Simulation summary

compound  symmetry  system  theory  computed band gap [eV]  observed
zinc-blende beryllium selenide  -  -  PBE0@PBE  4.11  band gap 4.2 eV
zinc-blende boron phosphide  -  at 10 gigapascals  PBEsol  1.04  BP (adamantine, F-43m) at ambient pressure: band gap 2.0 eV (300 K)
SrAlSiH  P3m1  -  PBEsol  0.41  band gap 0.63 eV (powder, optical absorption)
Lu  P63/mmc  +2% uniaxial strain along [0001], other dimensions held  PBE+SOC  0.00  unstrained Lu (P63/mmc): band gap 0 eV (a metal, no gap)
CaAl2Si2-type BaMg$_2$As$_2$  -  -  HSE06@PBE  1.70  -
Li$_2$CaPbO$_4$  I$\bar{4}$2m  -  HSE06@PBE  3.12  -
rhombohedral BTO  -  uniaxial strain ε = -3% along [0001]  GW (G₀W₀@PBE)  3.45  unstrained BaTiO3 (tetragonal, P4mm): band gap 3.3 eV
BiGaN$_2$  P$\bar{4}$m2  -  HSE06  0.00  -
HgPb$_3$F$_8$  Pm$\bar{3}$m  -  HSE06@PBE  4.54  -
TlBiS$_2$ (thallium bismuth sulfide)  R$\bar{3}$m  -  rev-vdW-DF2  0.30  band gap 0.4 eV
HgTe (mercuric telluride)  F$\bar{4}$3m  at 6 gigapascals  PBEsol0  0.84  HgTe (zincblende, F-43m) at ambient pressure: band gap 0.0 eV (298 K, zero-gap, direct)
MgZnSe2  R3m  -  HSE06@PBE  2.63  -
GaAlAs2  P3m1  +2.4% uniaxial strain along [0001]  PBE0  2.12  -
VSe  P63/mmc  on the lattice of NiSe  HSE03  0.00  -
wurtzite aluminum nitride  -  (0001) in-plane biaxial strain of -2.25%  GW (G₀W₀@PBE)  6.06  unstrained AlN (2H, P63mc): band gap 6.2 eV (direct)
zinc-blende aluminum arsenide  -  -  GLLB-SC  2.52  band gap 2.16 eV (298 K)